DFT results

crystal  symmetry  case  theory  result  experiment
MoIr3  P63/mmc  -  TPSS  D(E) averaged from about 0.4 eV below to about 0.4 eV above EF 0.639 states/eV per atom  -
potassium vanadium bromide (K2VBr6)  Fm-3m  (111) surface plane, 11.7 Å thick  HSE06  max. atomic spin moment ms 1.082 μB  -
rutile MgF2  P4_2/mnm  S_F center, biaxial ε∥ = -1% on (001), doping level 1/16  HSE06@PBE  calculated largest Eg near the Fermi energy 3.545 eV; calculated E_LUMO − E_HOMO 2.471 eV; net spin magnetisation per cell 1 μB; max. atomic spin moment ms 0.453 μB  undoped MgF2 (P42/mnm): band gap 12.4 eV (reflectance)
CdSnO3  P21/m  (010) surface, 8.1 Å film  HSEsol  ionization potential 6.74 eV  -